DFT-PBE run on cubic Sr2HfSnO6 [Fm-3m, no. 225], under 6 GPa pressure finished: V/N = 13.5 Å^3/atom
DFT-r2SCAN run on tetragonal MgNd [P4/mmm, no. 123] finished: magnetic moment per atom = 0.00 μB/atom
PBE+U run on hexagonal KMnP3O9 [P-6c2, no. 188] finished: V/N = 14.5 Å^3/atom
SevenNet-0+D3(BJ) (machine-learned potential) run on rock-salt CaSe [Fm-3m, no. 225] finished: V/N = 25.3 Å^3/atom
PBE+U run on EuAuSiGe2 [Cmmm] finished: formation enthalpy = -0.30 eV per atom
DFT-PBEsol run on tetragonal CdZnS2 [P-4m2, no. 115], under biaxial strain of +2.25% in the (001) plane, other dimensions fixed (remark: without LO-TO splitting) finished: ω_max(Γ) = 286 cm^-1
DFT-PBEsol run on orthorhombic Hf3TiB4 [Cmmm, no. 65], cell parameters taken from Hf3TiC4 finished: DOS within ~0.2 eV of EF = 0.468 states/eV per atom
GW (G0W0 from PBE) run on CdI2-type MgI2 finished: calculated Eg = 5.03 eV
DFT-PBEsol run on trigonal SnSi5C6 [P3m1, no. 156] finished: me* = 0.41 mₑ
DFT-PBE run on monoclinic Pd4GeSi3 [Pm, no. 6] finished: density = 7.832 g/cm3, mean NN distance = 2.467 angstrom, length of lattice vector a = 5.668 angstrom, b-axis length = 3.496 angstrom, unit-cell edge length c = 6.233 angstrom, ∠(a, c) of the conventional cell = 90.00 °
PET-OMat-S (machine-learned potential) run on rhombohedral Co3IrSi4 [R3, no. 146] finished: GH = 95.53 GPa, polycrystalline Young's modulus (Hill) = 250.3 GPa, C11 = 341.8 GPa, C12 = 156.8 GPa, C13 = 147.4 GPa, C33 = 395.5 GPa
DFT-PBE run on orthorhombic perovskite BaTiO3, biaxial ε∥ = +2%, (010) plane finished: V/N = 14.2 Å^3/atom; vs experiment: unstrained BaTiO3 (Amm2): volume = 12.87 Å³/atom (diffraction)
HSE06@PBE run on monoclinic Mg4As2BrCl [P2/m, no. 10] (remark: doubtful: the cell's symmetry or starting geometry may have kept it from a lower structure) finished: calculated Eg = 1.33 eV
DFT-PBE run on tetragonal TiWC2 [P4/mmm, no. 123] finished: elastic Debye temperature θD = 696.9 K
MACE-MPA-0 (machine-learned potential) run on tetragonal CdZnTe2 [P-4m2, no. 115], uniaxially strained by -1.5% along [100] finished: lowest optical-branch frequency at the BZ center (negative for an imaginary mode) = 39.08 cm^-1
PBE+D3(BJ) run on NbWMo2S8 [Imm2], +1.5% biaxial strain in the (010) plane finished: longest center-to-vertex distance in the Nb coordination polyhedron = 2.463 angstrom, strain along the (010) plane normal = -0.389 %
DFT-PBE run on hexagonal La2O3 [P-3m1], +3% biaxial strain in the (0001) plane (remark: without LO-TO splitting) finished: ω_max(Γ) = 423 cm^-1; vs experiment: unstrained La2O3 (P-3m1): highest zone-centre phonon = 408 cm⁻¹ (single crystal, Raman spectroscopy)
DFT-PBEsol run on monoclinic Sc2YN3 [C2/m, no. 12] finished: mean bond length between the Y site and its 6 nearest neighbours = 2.344 angstrom
rev-vdW-DF2 run on tetragonal MgPbO2 [P4mm, no. 99] finished: me* = 0.58 mₑ
DFT-PBE run on tetragonal Ba2TiTaO6 [P4/mmm, no. 123], biaxial ε∥ = +1.2%, (100) plane finished: DOS within ~0.2 eV of EF = 0.223 states/eV per atom
PET-OMat-S (machine-learned potential) run on orthorhombic Ru7Ni3 [Amm2, no. 38] finished: bulk modulus K = 262 GPa
HSE06@PBE run on rhombohedral LiNbO3 [R3m, no. 160] finished: calculated lowest direct bandgap = 5.554 eV; vs experiment: LiNbO3 (R3c): smallest direct gap = 3.8 eV (single crystal, optical absorption)
DFT-PBE run on InGa3O6 [R3] finished: calculated Eg = 1.88 eV; vs experiment: In0.5Ga1.5O3 (alloy, monoclinic beta-Ga2O3 type (dominant), C2/m): band gap = 4.55 eV (film)
revPBE run on tetragonal HfO2 [P42/nmc, no. 137] finished: calculated Eg = 4.71 eV; vs experiment: HfO2 (phase not stated): band gap = 5.8 eV
rev-vdW-DF2 run on TiMo3S8 [P-6m2], -2% biaxial strain in the (0001) plane finished: calculated Eg = 0.00 eV
rigid-ion Morse (force field) run on rhombohedral Mg2SnGeO6 [R3, no. 146], +2% axial strain along [11-20] at fixed cross-section finished: strain-induced change in total energy = 4.302 meV/atom, uniaxial stress σ (positive in tension) = 6.275 GPa
PBE+D3(BJ) run on monoclinic VBrCl [Cm, no. 8], uniaxially strained by +0.5% along [100] finished: length of lattice vector a = 6.077 angstrom, b-axis length = 3.673 angstrom, unit-cell edge length c = 6.000 angstrom, density = 4.125 g/cm3, mean NN distance = 2.513 angstrom, minimum first-shell coordination distance d_min of Br = 2.584 angstrom
SevenNet-0 (machine-learned potential) run on cubic AgMo7 [Im-3m, no. 229] finished: formation enthalpy = 0.19 eV per atom
DFT-PBE run on cubic NiPtCu6 [Fm-3m, no. 225] finished: V/N = 12.4 Å^3/atom
DFT-PBE run on Ge4Se3S [Pm-3m] finished: V/N = 22.1 Å^3/atom
DFT-PBEsol run on 8H-ZnS, under biaxial strain of +1% in the (10-10) plane, other dimensions fixed finished: strain-induced change in total energy = 1.809 meV/atom, half-trace of the in-plane stress tensor (compression negative) = 1.754 GPa
DFT-PBEsol run on tetragonal La4Co3O10 finished: V/N = 11.6 Å^3/atom